According to PBE, rhombohedral Ba2BiO6Ta (+2.4% biaxial strain parallel to (10-10)) (remark: doubtful: the cells may differ in a second way, such as a distortion that only some of them made, so their differences needn't come from the stated change) has an E(ε) − E(0) of 7.177 meV per atom and a mean in-plane stress (negative in compression) of 3.752 GPa.
According to r²SCAN+rVV10, monoclinic FeNiPdPt (space group P2/m) (uniaxially strained by +1.5% along [100]) has a net magnetization of 1.21 Bohr magnetons per atom.
According to PET-OMat-S (machine-learned potential), a nanosheet of S3SeSn2 has a lowest optical phonon frequency at Γ (imaginary shown as negative) of 63.65 cm-1.
At the PBEsol level, cubic Cs2F6Si (space group Fm-3m) (uniaxially strained by -1% along [111]) shows a lowest optical phonon frequency at Γ (imaginary shown as negative) of 60.85 cm-1, an average high-frequency dielectric constant of 2.058, a long-wavelength index of refraction (isotropic average) of 1.435 and a Δn (ne − no) of 0.000. Measurements on unstrained Cs2F6Si (Fm-3m) find a refractive index of 1.38 (at 589.3 nm).